Simulation summary

Cr4Ru [I4/m], (100) surface, 12.8 Å film by DFT-PBEsol -> density of states N(E) averaged over approximately EF ± 0.2 eV 1.115 states/eV per atom
rhombohedral double perovskite Ba2BiO6Ta, palladium substituting for bismuth (PdBi), 1/4 substitution by DFT (r2SCAN) (remark: doubtful: the moment doesn't fit the electron count, so bands are partly filled on this k-mesh) -> calculated widest gap in the density of states around EF 1.272 eV, calculated gap between the highest occupied and lowest unoccupied levels 0.000 eV [lab value: Ba2BiO6Ta (R-3): band gap = 3.2 eV (film, 40 nm, optical absorption)]
NTiZr2 [Immm, orthorhombic], neutral interstitial titanium (Ti_i), 36-atom host supercell, chemical potentials taken from the elemental phases by r2SCAN+SOC -> E_form 4.03 eV
Ca4GeS5 [I4], (100) surface, 17.7 Å film by hybrid DFT (HSE06) -> conduction band minimum below the vacuum level 1.73 eV
Zr5RuFe4 [P4/mmm], (110) surface, 6.7 Å film by hybrid DFT (HSE06) -> calculated electronic band gap 0.00 eV
AlAs5Ga3In2P [R3, rhombohedral] by hybrid DFT (HSE06) -> 50th-percentile optical transition energy 4.718 eV, enthalpy of mixing ΔH_mix from the R3 end members In3Ga3PAs5 and Al3Ga3PAs5 -0.285 meV/atom
ordered GaSe0.5S0.5 [R3m, rhombohedral], two-dimensional structure, thickness of 3 layers by rev-vdW-DF2 -> directionally averaged hole effective mass (harmonic mean) 3.071 m_0
Ca5RhPd4 [P4/mmm], (110) surface, 9.9 Å film by SevenNet-l3i5 (machine-learned potential) -> E_surf 0.45 J/m²
Hf2Zr2S5Te3 [Pm] by r2SCAN+D3(BJ) -> unit-cell parameter a 6.485 Å, cell length b 3.718 Å, c 13.04 Å, ρ 5.733 g cm⁻³, average nearest-neighbour interatomic distance 2.629 Å, conventional unit cell angle β 94.23 deg
Ag2Co2O6Te [C2/m, monoclinic] by DFT (r2SCAN) -> net magnetic moment μ 0.55 μ_B/atom
Rh5ScTi4(101) surface [P4/mmm, tetragonal], t_film = 11.7 Å by HSE12s -> electron work function 3.60 eV
Y2GeAs, (010) film, about 11 Å thick (on the ordered crystal's own axes) by DFT-PBEsol -> density of states N(E) averaged over approximately EF ± 0.2 eV 0.480 states/eV per atom
AlC2Hf4Te(11-20) surface [P-6m2, hexagonal], t_film = 6.7 Å by hybrid DFT (HSE06) -> electron work function 3.63 eV
AuCTi3 [Pm-3m, cubic], magnesium substituting for titanium (MgTi), 1/21 substitution by DFT (r2SCAN) -> density of states N(E) averaged over approximately EF ± 0.4 eV 0.529 states/eV per atom
C2Nb2Ta [R-3m, rhombohedral] by PET-OMat-S (machine-learned potential) -> volume 13.1 Å^3/atom
BaNiSi, slab cut parallel to the (001) plane, ~8 Å thick, indexed on the ordered crystal's axes by DFT (r2SCAN) -> electron work function 4.05 eV
Au8Pd, slab cut parallel to the (110) plane, approximately 12 Å thick, {100} in cubic notation, with platinum replacing the outermost gold by hybrid DFT (HSE06) -> density of states N(E) averaged over approximately EF ± 0.2 eV 0.437 states/eV per atom
Ba3Ga2Al3 [P63/mmc], Cu substituting for Ga, 1 in 8 by r2SCAN+SOC -> density of states N(E) averaged over approximately EF ± 0.4 eV 0.413 states/eV per atom
Mo4Nb5 [I4/mmm, tetragonal] by HSEsol -> density of states N(E) averaged over approximately EF ± 0.2 eV 0.593 states/eV per atom
Zr2MoSi2 [P4/mbm] by DFT (r2SCAN) -> unit-cell parameter a 6.713 Å, c 3.799 Å
BaPd2Ge [R-3m], (11-20) surface, 8.7 Å film by DFT-PBEsol -> density of states N(E) averaged over approximately EF ± 0.2 eV 0.837 states/eV per atom
HfV2SnS8 [Pm], sheet, 2 layers by BEEF-vdW -> energy of cleavage 0.23 J/m²
Co4Rh(001) surface [I4/mmm, tetragonal], t_film = 8.7 Å by DFT (r2SCAN) -> net magnetic moment μ 1.74 μ_B/atom
Ti2Ni-type Hf2Rh by DFT (LDA) -> density of states N(E) averaged over approximately EF ± 0.4 eV 0.939 states/eV per atom
NbWSi2C4 [P3m1], neutral W vacancy, 32-atom cell by DFT (r2SCAN) -> average outward movement of the atoms coordinating the defect site 0.111 Å, largest displacement magnitude among host-lattice atoms 0.146 Å
SnGeSi2O8 [P1] by HSE06@PBE -> calculated electronic band gap 5.40 eV
AgAlTe2 [I-42d], P substituting for Al, 1 in 8 by r2SCAN+rVV10 -> substitutional energy 2.95 eV
CaI2 [R-3m], Se substituting for I, 1 in 24 by HSE06+D3 -> calculated widest gap in the density of states around EF 3.003 eV, calculated gap between the highest occupied and lowest unoccupied levels 1.658 eV, total magnetization of the cell 1 Bohr magnetons [lab value: undoped CaI2 (P-3m1): band gap = 6.0 eV]
Al4BGaN6 [P3, trigonal], oxygen substituting for nitrogen (ON) (site 1 of 4), 1/18 substitution by WC -> total magnetization of the cell 0.965 Bohr magnetons, highest spin magnetic moment among all atomic sites 0.112 Bohr magnetons
Al5NiTi [P4/mmm, tetragonal] by r2SCAN+rVV10 -> calculated electronic band gap 0.00 eV
S6Se2Sn3Ti [P3m1, trigonal], neutral vacant sulfur site (VS) (site 4 of 6), 36-atom supercell by PBEsol+DMFT -> maximum dynamically screened moment of a d shell in the paramagnetic state 0.396 Bohr magnetons, highest instantaneous on-site magnetic moment of the d electrons 1.487 Bohr magnetons
Ge5Te6 [C2/m], (110) surface, 17.5 Å film by DFT (r2SCAN) -> E_surf 0.12 J/m²